According to DFT-r2SCAN, tetragonal AlC2Ti [P4/mmm] has a Debye temperature from elastic constants of 819.0 K.
According to TPSSh, Pb3SnSTe3 [R3m] has a calculated minimum vertical band gap of 0.905 eV.
Experimentally, unstrained O2Te (P41212) has a volume of 14.66 Å³/atom (diffraction). At the r²SCAN+rVV10 level, orthorhombic O2Te [Fdd2] ((001)-plane biaxial strain: +2%) shows an average volume per atom of 15.6 Å3/atom.
According to BLYP, SrAg2Se2 [R-3m] has an enthalpy of formation of -0.93 eV atom⁻¹.
At the DFT-HSE06 level, rhombohedral BiSb3 [R-3m] shows a min. optical phonon freq. at Γ (imag. as negative) of 38.53 cm-1.
When unstrained V3Si (Pm-3n) is measured, the volume is 13.15 Å³/atom (diffraction). At the DFT-PBEsol level, A15 V3Si [Pm-3n] (-3% uniaxial strain along [110]) shows an average volume per atom of 12.5 Å3/atom.
According to DFT-PBEsol, rhombohedral BeHgMg2Se4 [R3m] has an enthalpy of formation of -0.78 eV atom⁻¹.
At the DFT (LDA) level, rhombohedral RbRhTe2 [R-3m] shows a CBM effective mass of 0.18 m0.
At the DFT-r2SCAN level, trigonal ordered ZnSe0.5Te0.5 [P3m1] shows a CBM effective mass of 0.13 m0.
At the DFT-PBEsol level, Ga2AlN2P [P3m1] (-1% biaxial strain in the (11-20) plane) shows an average DOS within approximately ±0.2 eV of the Fermi level of 0.093 states/eV per atom, an orientationally averaged unscreened plasma frequency of 2.182 eV, a ρ × λ (directional average) of 52.70 10⁻¹⁶ Ω m², a strain energy per atom of 2.506 meV atom⁻¹ and a half-trace of the in-plane stress tensor (compression negative) of -2.906 GPa.
At the rVV10 level, monoclinic ordered Sb2STe1.5Se0.5 [Pm] shows an isotropic shear modulus μ (Hill approximation) of 20.08 GPa, a modulus of elasticity (Hill average) of 50.50 GPa, a highest Gamma-point phonon wavenumber of the calculated cell of 191.1 cm-1, a mixing energy relative to Sb2STe2 and Sb2SSe2 in the R-3m structure of 2.323 meV atom⁻¹ and a Poisson's ratio νH in the Hill approximation of 0.258.
At the SevenNet-l3i5 (machine-learned potential) level, orthorhombic Al5Bi3Se3 [Pmm2] shows a Debye temperature from elastic constants of 158.1 K.